At the PET-OMat-S (machine-learned potential) level, Co2IrPtNi4Si8 (space group Pm) shows a ΔHf of -0.54 eV per atom.
As measured, bulk GaP (sphalerite, F-43m) has a band gap of 2.24 eV (298 K). According to DFT (LDA), the (110) surface of zinc-blende GaP (space group F-43m) (21.1 Å film) has a calculated E_gap of 0.94 eV.
According to SCAN, GaAl3As4 (space group Cm) (remark: doubtful: it includes the strain energy of another functional's geometry) has a ΔHf of -0.53 eV per atom.
At the HSE06@PBE level, AlGaP2 (11-20) (space group P3m1) (film thickness 9.6 Å) shows an IP of 6.07 eV.
According to DFT (PBEsol), CsCl-type RuHf (110) (film thickness 11.3 Å) has a mean NN distance of 2.718 Å, a z_max − z_min of the slab's atomic positions of 9.085 Å and a smallest interatomic separation of 2.633 Å.
According to DFT (PBEsol), the (001) surface of diamond-cubic Ge (space group Fd-3m) (9.9 Å film, hydrogen-capped) has an IP of 4.71 eV.
According to optB86b-vdW, a neutral interstitial Cu atom in 1T-TiS2 (27-site supercell) (remark: doubtful) has a DOS within ~0.4 eV of EF of 0.275 states/eV per atom.
At the DFT (LDA) level, Ga substituting for Al in Heusler TiRu2Al (space group Fm-3m) (1 in 8) shows a ΔE_sub of 0.50 eV.
According to DFT (PBEsol), a neutral vacancy on the Mn sublattice (next to 4 Mn and 4 Si) in inverse Heusler RuMn2Si (vs. pure elements, 32 atoms/cell) (remark: doubtful) has a formation enthalpy of 1.77 eV.
At the HSE06@PBE level, Ga2S2Se (010) (space group Cc) (film thickness 13.1 Å) shows an IP of 6.67 eV.
As measured, H2CdO2 (P-3m1) has a band gap of 4.45 eV (nanostructure, 40 nm, optical absorption). At the DFT (r2SCAN) level, Bi substituting for Cd in H2CdO2 (space group P-3m1) (1 in 9) shows a calculated widest gap in the density of states around EF of 2.185 eV and a calculated energy gap between occupied and unoccupied states of 0.000 eV.
As measured, Ta (Im-3m) has a volume of 18.06 Å³/atom (diffraction). According to EAM (force field), body-centered cubic Ta has a mean atomic volume of 18.0 Å³/atom.
At the DFT (PBEsol) level, Hf2CN (010) (space group Pmmn) (film thickness 4.5 Å) shows an electron work function of 2.52 eV.
At the MACE-MPA-0 (machine-learned potential) level, the (001) surface of SrZrO3 (space group Pnma) (8.7 Å film) shows a specific surface energy of 1.08 J/m^2.
When SiO2 (amorphous) is measured, the electron affinity is 0.9 eV (298 K). According to DFT (PBE), SiO2 (10-10) (space group R32) (film thickness 9.3 Å) has an E_vac − E_CBM of 4.13 eV.
At the DFT (PBEsol) level, an ultrathin sheet of SnS2 shows an E_vac − E_CBM of 5.23 eV.
According to PW91, a neutral vacancy on the Ge sublattice (site 5 of 9) in Ge9Sn (space group R3m) (Sn-rich case, periodic cell with 30 atoms) (remark: doubtful: it includes the strain energy of another functional's geometry) has a formation enthalpy of 1.96 eV.
At the PET-OMAD-S (machine-learned potential) level, an In atom occupying a Re lattice site in ReHgO3 (space group Pm-3m) (1 out of 8) shows a ΔE_sub of -0.02 eV.
According to DFT (LDA), MoWSi4 (100) (space group C2/m) (film thickness 7.8 Å) has a DOS within ~0.2 eV of EF of 0.561 states/eV per atom.
At the SCAN level, the (111) surface of LuIn3 (space group Pm-3m) (10.4 Å film) (remark: doubtful: it includes the strain energy of another functional's geometry) shows a specific surface energy of 0.74 J/m^2.
At the DFT (LDA) level, NiCoFe2 (110) (space group P4/mmm) (film thickness 6.1 Å) (remark: doubtful: it includes the strain energy of another functional's geometry) shows a specific surface energy of 2.50 J/m^2.
According to DFT (PBEsol), InTi2C (11-20) (space group P6_3/mmc) (film thickness 7.8 Å) has a DOS within ~0.2 eV of EF of 0.858 states/eV per atom.
At the DFT (LDA) level, SnBiInTe4 (space group R3m) shows a calculated E_gap of 0.00 eV.
According to PET-OMat-S (machine-learned potential), marcasite-type FeP2 (010) (space group Pnnm) (film thickness 16.9 Å) has a specific surface energy of 1.67 J/m^2.
According to DFT (PBEsol), a neutral vacancy on the Te sublattice (next to 1 Nb and 2 W) in a sheet of NbWTe4 (vs. pure elements, 36 atoms/cell) has a formation enthalpy of 2.12 eV.
According to DFT (r2SCAN), Al6Co (001) (space group C2/m) (film thickness 12.7 Å) has an electron work function of 4.07 eV.
At the DFT (PBEsol) level, the (100) surface of Cd2ZnTe3 (space group Imm2) (6.7 Å film) shows an E_vac − E_CBM of 3.65 eV.
According to DFT (PBEsol), a neutral Li interstitial in SnSiO4 (space group P2) (36-atom cell, from the pure elements) has a formation enthalpy of -2.41 eV.
According to DFT (PBEsol), a Li atom occupying a Na lattice site in B1 NaF (1 out of 16) has a ΔE_sub of -0.18 eV.
According to WC, a (100) film of Y2O3 (about 11 Å thick, with Se for the outermost O) has a calculated min. direct gap of 1.221 eV.
According to DFT (PBE), GaIn2AsSb2 (010) (space group Imm2) (film thickness 6.7 Å) has an electron work function of 4.59 eV.
According to HSE06@PBE, In4Te2SeS (space group Cm) (remark: doubtful: a single step from semilocal orbitals may not be sound here) has a calculated E_gap of 0.58 eV.